Experimentally, Sm (R-3m) has a volume of 33.12 Å³/atom (diffraction). According to AM05, rhombohedral samarium metal has a cell volume per atom of 32.3 Å³ per atom.
Measurements on LaRu4P12 (Im-3) find a bulk modulus of 172 GPa (filled skutterudite). According to hybrid DFT (HSE06), LaRu4P12 [Im-3] has an incompressibility of 185 GPa.
According to rVV10, C14 TiMn₂ has a spin moment of titanium of 0.00 μ_B and a spin moment of manganese of 0.00 μ_B.
At the PBE+D3 level, Cs₂AgF₄ [Cmce] shows a formation energy per atom of -2.13 eV/atom.
Experiment gives MgSiO3 (R-3) a shear modulus of 132 GPa (ilmenite, 298 K, Voigt-Reuss-Hill average), a Poisson's ratio of 0.24 (akimotoite), a C11 of 457 GPa (single crystal, Brillouin spectroscopy at room conditions), a C12 of 168 GPa (ilmenite structure, 298 K) and a C13 of 70 GPa (ilmenite, single crystal). Experiment gives MgSiO3 (phase not stated) a Young's modulus of 90 GPa (ceramic). At the r2SCAN+rVV10 level, akimotoite (MgSiO3) [R-3] shows an aggregate shear modulus of 137 GPa, an E (polycrystalline average) of 338 GPa, a Poisson's ratio of a randomly oriented polycrystal of 0.239, an elastic constant C11 of 470 GPa, an elastic constant C12 of 154 GPa and an elastic constant C13 of 84.9 GPa.
When SnSe (Pnma) is measured, the bulk modulus is 31.1 GPa (alpha-SnSe, GeS type, orthorhombic Pnma, synchrotron powder XRD in DAC). At the DFT (LDA) level, alpha-SnSe [Pnma] shows an incompressibility of 41 GPa.
According to DFT (r2SCAN), CsAg5Te3 [P42/mnm] has a formation energy per atom of -0.36 eV/atom.
At the HISS level, Bi2CdS4 [C2/m] (on the r2SCAN+rVV10 structure) shows a calculated E_gap of 2.26 eV.
Measurements on Ag8SiS6 (Pna21) find a volume of 19.59 Å³/atom (diffraction). According to BEEF-vdW, argyrodite-type Ag₈SiS₆ [Pna2₁] (remark: it relaxed far from the starting structure) has a cell volume per atom of 21.2 Å³ per atom.
According to LAK, RbAg2SbS4 [P3221] has a formation energy per atom of -0.58 eV/atom.
As measured, La10OSe14 (I41/acd) has a = 15.888, c = 21.014 Å (153 K, diffraction). According to DFT (LDA), La₁₀OSe₁₄ [I4₁/acd] has a lattice parameter a of 15.635 Å and a cell length c of 20.646 Å.
As measured, MnB (Pnma) has a saturation moment per atom of 0.96 μB (extrapolated to 0 K). At the revTPSS level, FeB-type MnB [Pnma] shows a net spin moment of 0.93 μB/atom.